PbAl₂S₄ [Cccm, orthorhombic] (+2% equibiaxial strain in (001), other strain components zero) was studied in PBEsol, where its mh* (harmonic average over directions) equals 0.879 mₑ, its ΔE vs. the undeformed cell equals 5.927 meV/atom and its ⟨σ∥⟩ (tension positive) equals 2.115 GPa. Within MACE-MPA-0 (machine-learned potential), Pb₂SbPO₆ [Fm3̄m, cubic] (remark: without LO-TO splitting) is found to have a highest Γ-point phonon frequency of 740 1/cm. Mo₂Ru₂NiSi₄ [P3m1, trigonal] was studied in MS2 (remark: doubtful: it includes the strain energy of another functional's geometry), where its formation energy from the elements equals 0.12 eV per atom. WC-type NbN [P-6m2] was studied in LDA, where its bulk modulus K equals 354 GPa. In experiments on NbN (hexagonal epsilon-NbN, P63/mmc), the bulk modulus is 373.3 GPa (ceramic, 300 K, ultrasonic interferometry). ordered AgTa₀.₅Nb₀.₅O₃ [R3, rhombohedral] was studied in PBE, where its mh* (harmonic average over directions) equals 1.846 mₑ, its Hill-averaged shear modulus GH equals 35.55 GPa, its VRH-averaged elastic modulus E equals 98.20 GPa, its C11 equals 201.2 GPa and its C12 equals 112.6 GPa. Within r²SCAN+SOC, YB₃O₆ [Ibam, orthorhombic] (-1.2% (100) biaxial strain) is found to have a volume per atom of 9.6 Å³ per atom. YLuAl₂O₆ [P3̄m1, trigonal] was studied in PBEsol (remark: without LO-TO splitting), where its highest Γ-point phonon frequency equals 839 1/cm. MoCrO₆ [Amm2, orthorhombic] (-1.5% (001) biaxial strain) was studied in MACE-MPA-0 (machine-learned potential) (remark: doubtful: it relaxed to a cell whose proportions differ from the given one's by over 8%), where its ΔE vs. the undeformed cell equals 2.177 meV/atom and its ⟨σ∥⟩ (tension positive) equals -1.468 GPa. ordered GaTe₀.₅Se₀.₅ [P6̄m2, hexagonal] (-1.6% uniaxial deformation along [11̄00]) was studied in PBEsol+D3(BJ), where its volume per atom equals 25.5 Å³ per atom. rocksalt MnO [Fm3̄m, cubic] was studied in PBE (remark: not the ground state), where its total magnetic moment per atom equals 2.28 μ_B/atom. Within r²SCAN+D3(BJ), GeC [P6₃/mmc, hexagonal] (relaxed from P63/mmc) is found to have a volume per atom of 17.8 Å³ per atom. Within rev-vdW-DF2, Ge₂Bi₂Te₅ [R3m, rhombohedral] (-1% uniaxial deformation along [11̄00]) is found to have a mean lateral strain ε_lat of 0.285 %. Within PBE, Ga2Al2NP3 [P1] is found to have a lattice parameter a of 5.251 angstrom, a b of 5.260 angstrom, a c of 6.380 angstrom, a density ρ of 3.476 g/cm3 and a mean nearest-neighbour (NN) spacing of 2.129 angstrom. Within HSE06@PBE, ordered Na₀.₇₅Rb₀.₂₅F [Cmmm, orthorhombic] is found to have a computed band-gap energy of 7.47 eV. Within PBEsol, ordered Zr₀.₇₅Hf₀.₂₅O₂ [Pmmm, orthorhombic] is found to have an effective mass of electrons of 0.79 mₑ. ordered Ba₀.₅Sr₀.₅F₂ [P4/mmm, tetragonal] (+2% (100) biaxial strain) was studied in mBJ, where its computed band-gap energy equals 9.43 eV. Within PBE, high-temperature cubic Ni₃Sn is found to have a lowest Γ-point phonon frequency excluding acoustic modes (imaginary reported as negative) of 155.1 1/cm. SnGeSSe [Pmc21] (+0.5% uniaxial strain along [001]) was studied in rev-vdW-DF2, where its maximum first-shell bond length around tin equals 2.855 angstrom and its mean lateral strain ε_lat equals -0.088 %. HfTiN2 [P-6m2] was studied in PBEsol, where its density of states N(E) averaged over approximately EF ± 0.2 eV equals 0.630 states/eV per atom, its spin polarization near the Fermi level equals 13.07 % and its largest local spin magnetic moment μ_spin equals 0.399 μB. TiAl [R3̄m, rhombohedral] was studied in MACE-MPA-0 (machine-learned potential), where its volume per atom equals 16.6 Å³ per atom. Li₂WCo₃O₈ [Cc, monoclinic] was studied in PBE+U, where its lattice parameter a equals 5.868 angstrom, its b equals 10.33 angstrom, its c equals 9.778 angstrom and its cell angle beta (conventional cell) equals 90.00 °. ordered AlP₀.₆As₀.₄ [I4̄m2, tetragonal] was studied in PBE, where its lowest Γ-point phonon frequency excluding acoustic modes (imaginary reported as negative) equals 82.25 1/cm, its orientationally averaged electronic relative permittivity εr,∞ equals 8.692 and its long-wavelength index of refraction (isotropic average) equals 2.948. Within PBEsol, hexagonal InGaO3 [P63/mmc] (+2% biaxial strain in the (0001) plane, other dimensions held) is found to have a mh* (harmonic average over directions) of 1.540 mₑ, a ΔE vs. the undeformed cell of 11.06 meV/atom and a ⟨σ∥⟩ (tension positive) of 7.705 GPa. Within rev-vdW-DF2, ordered Sn₀.₅Ge₀.₅Se [Pmc2₁, orthorhombic] (+1.5% (001) biaxial strain) is found to have a volume per atom of 25.9 Å³ per atom. ordered PtPdGe₀.₅Si₁.₅ [Pm, monoclinic] (-1% (001) biaxial strain) was studied in PET-OMAD-S (machine-learned potential), where its ΔE vs. the undeformed cell equals 2.165 meV/atom and its ⟨σ∥⟩ (tension positive) equals -2.223 GPa. Within PBEsol, a sheet of ordered Sn₀.₅Ge₀.₅O (+2.4% uniaxial strain along the shortest lattice vector, other dimensions fixed) is found to have an EA of 2.59 eV. Within PBE, GaAlP2 [P-4m2] (-1% biaxial strain in the (001) plane) is found to have a mh* (harmonic average over directions) of 0.273 mₑ, a ΔE vs. the undeformed cell of 1.849 meV/atom and a ⟨σ∥⟩ (tension positive) of -1.364 GPa. Al5InAs6 [Cm] was studied in GW (G0W0@PBE), where its computed Eg^dir equals 2.157 eV. Within LDA, BaHfZn₂ [P4/mmm, tetragonal] (-2% uniaxial deformation along [110]) is found to have a density of states N(E) averaged over approximately EF ± 0.2 eV of 0.620 states/eV per atom and an average band velocity magnitude at EF of 4.126 10⁵ m/s. Within rev-vdW-DF2, SnWMoSe₆ [P3m1, trigonal] (remark: doubtful) is found to have a density of states N(E) averaged over approximately EF ± 0.2 eV of 0.339 states/eV per atom. NiAl [P6₃/mmc, hexagonal] was studied in LDA, where its volume per atom equals 11.8 Å³ per atom. Experimentally, NiAl (Pm-3m) has a volume of 11.96 Å³/atom (diffraction). Within PET-OMat-S (machine-learned potential), CoAlNi₂ [R3m, rhombohedral] (remark: without LO-TO splitting) is found to have a highest Γ-point phonon frequency of 357 1/cm.